Simulation summary

compound  space group  case  theory  remark  result  lab value
SnSiC2  P3m1  -2.4% biaxial strain in the (0001) plane  RPBE  -  electron effective mass 0.50 mₑ  -
Al4TeSe2S  P3m1  -  PBE+D3(BJ)  -  elastic stiffness c13 10.09 GPa; elastic stiffness c33 36.43 GPa; elastic stiffness c44 9.27 GPa; Voigt-Reuss-Hill Poisson ratio ν$_{VRH}$ 0.246  -
alpha-GdB$_{3}$O$_{6}$  -  -  PBE0  -  calculated energy band gap 8.12 eV  -
trigonal HgZnS$_{2}$  #156  -  PET-OMat-S (machine-learned potential)  -  compression modulus 57 GPa  -
monoclinic MgZnSi$_{2}$N$_{4}$  #7  biaxial ε$_{∥}$ = +1%, (001) plane  DFT-PBE  -  hole effective mass (harmonic mean over directions) 1.176 mₑ; E(ε) − E(0) 2.193 meV atom⁻¹; ⟨σ$_{∥}$⟩ (tension positive) 3.401 GPa  -
tetragonal SnSiGe$_{2}$  #115  [100] axis strained uniaxially by -1%  rSCAN  -  E(ε) − E(0) 0.956 meV atom⁻¹; uniaxial stress σ (positive in tension) -1.242 GPa  -
tetragonal Ti$_{2}$PtCu  #123  -  r²SCAN+SOC  -  DOS near E$_{F}$ (about ±0.2 eV) 1.175 states/eV per atom  -
PbFCl-type BaFBr  -  [110] axis strained uniaxially by -2.4%  TPSS  -  calculated energy band gap 4.85 eV  unstrained BaFBr (P4/nmm): optical gap 7.6 eV (excitation spectrum threshold)
orthorhombic Fe$_{5}$Pt$_{2}$Ni$_{4}$Ag  #25  under +1.5% shear between [010] and [001]  DFT-PBEsol  -  DOS near E$_{F}$ (about ±0.4 eV) 0.862 states/eV per atom; near-E$_{F}$ spin polarization -46.54 %; maximum spin magnetic moment on a single atom 2.800 μB; E(ε) − E(0) 1.202 meV atom⁻¹; τ 2.067 GPa  -
WMoS2Te2  P3m1  -1.6% uniaxial strain along [1-100]  rev-vdW-DF2  -  a 3.311 Å; lattice constant c 13.32 Å; calculated density 7.794 g/cm³; ⟨d$_{NN}$⟩ 2.519 Å; minimum first-shell coordination distance d$_{min}$ of Mo 2.421 Å; distance from Mo to its farthest first-shell neighbor 2.719 Å  -
tetragonal BaCaNb$_{2}$O$_{6}$  #123  -  DFT-HSE06  -  calculated energy band gap 0.00 eV  -
monoclinic Ge$_{2}$Bi$_{2}$Te$_{5}$  #8  [100] axis strained uniaxially by +2.25%  DFT-r2SCAN  -  mean atomic volume 33.9 Å³ per atom  -
orthorhombic SbTaO$_{4}$  #65  -  DFT-PBEsol  -  heat of formation -2.07 eV atom⁻¹  -
KCdCO3F  P-6m2  -  DFT-r2SCAN  -  electron effective mass 0.44 mₑ  -
cubic BaCaSn$_{2}$O$_{6}$  #225  -  DFT-PBEsol  -  Voigt-Reuss-Hill Poisson ratio ν$_{VRH}$ 0.248; v$_{L}$ (polycrystal) 6.714 km s⁻¹; S-wave velocity of the polycrystalline material 3.886 km s⁻¹; Θ$_{D}$ (elastic) 538.0 K  -
SrSn$_{3}$O$_{4}$  -  two-dimensional crystal  DFT-PBEsol  -  ⟨d$_{NN}$⟩ 2.171 Å; z$_{max}$ − z$_{min}$ of the atomic positions 2.249 Å; a 4.259 Å; b 7.087 Å; mean distance between the strontium site and the 4 closest atoms 2.354 Å  -
orthorhombic Ti$_{2}$N$_{2}$O  #36  -  DFT-PBE  doubtful  hole effective mass (harmonic mean over directions) 1.806 mₑ  -
rhombohedral Na$_{2}$SnMoO$_{6}$  #148  -  PET-OMat-S+D3(BJ) (machine-learned potential)  -  elastic stiffness c44 37.64 GPa  -
orthorhombic Cd$_{3}$Se$_{2}$Te  #36  -  WC  -  calculated energy band gap 0.18 eV  -
trigonal InGaN$_{2}$  #156  under 6 GPa  PET-OMat-S (machine-learned potential)  -  mean atomic volume 13.4 Å³ per atom  -
Hf2ZrNbO8  Pmm2  -  DFT-PBE  doubtful  DOS near E$_{F}$ (about ±0.4 eV) 0.249 states/eV per atom  -
monoclinic Bi$_{2}$ZrWO$_{8}$  #5  biaxial ε$_{∥}$ = -2.4%, (010) plane  DFT-PBEsol  -  mean atomic volume 12.9 Å³ per atom  -
tetragonal Pb$_{2}$GaVO$_{6}$  #123  under 4 GPa  DFT-PBEsol  -  mean atomic volume 11.7 Å³ per atom  -
trigonal TiTa$_{2}$Nb$_{5}$C$_{4}$  #156  -  SevenNet-l3i5 (machine-learned potential)  -  isotropic shear modulus μ (Hill approximation) 79.00 GPa; Hill Young's modulus E$_{H}$ 209.6 GPa; elastic stiffness c11 313.4 GPa; elastic stiffness c12 116.4 GPa; elastic stiffness c13 147.1 GPa; elastic stiffness c33 381.2 GPa  -
MnCuZnAl  P4mm  at 4 GPa  DFT-PBE  -  magnetic moment 0.60 Bohr magnetons per atom  -
orthorhombic LaYAl$_{2}$O$_{6}$  #44  under +3.6% shear between [001] and [100]  DFT-PBEsol  -  E(ε) − E(0) 3.965 meV atom⁻¹; τ 3.341 GPa  -
orthorhombic TiIr$_{2}$NbO$_{8}$  #65  under 12 GPa  DFT-PBE  -  DOS near E$_{F}$ (about ±0.4 eV) 0.323 states/eV per atom  -
Ga2NP  P3m1  -3% biaxial strain in the (0001) plane  DFT-PBE  -  mean atomic volume 15.4 Å³ per atom  -
monoclinic Ti$_{2}$Nb$_{3}$N$_{5}$  #12  [100] axis strained by +2%, remaining dimensions unchanged  optB88-vdW  -  DOS near E$_{F}$ (about ±0.2 eV) 0.439 states/eV per atom  -
TiNbCo4  Pmma  -  DFT-PBEsol  -  a 4.662 Å; b 4.660 Å; lattice constant c 6.592 Å; calculated density 8.733 g/cm³; ⟨d$_{NN}$⟩ 2.448 Å  -
rhombohedral Si$_{2}$CGe  #160  biaxial ε$_{∥}$ = -1.6%, (0001) plane  GFN1-xTB (tight binding)  -  DOS near E$_{F}$ (about ±0.2 eV) 0.154 states/eV per atom; mean Fermi speed 4.339 10⁵ m/s; E(ε) − E(0) 5.460 meV atom⁻¹; ⟨σ$_{∥}$⟩ (tension positive) -3.266 GPa  -
InAlO3  R3c  -0.75% uniaxial strain along [1-100]  DFT-PBEsol  -  a 5.125 Å; lattice constant c 13.36 Å; calculated density 6.190 g/cm³; ⟨d$_{NN}$⟩ 1.931 Å; minimum first-shell coordination distance d$_{min}$ of O 1.886 Å; distance from O to its farthest first-shell neighbor 2.289 Å  -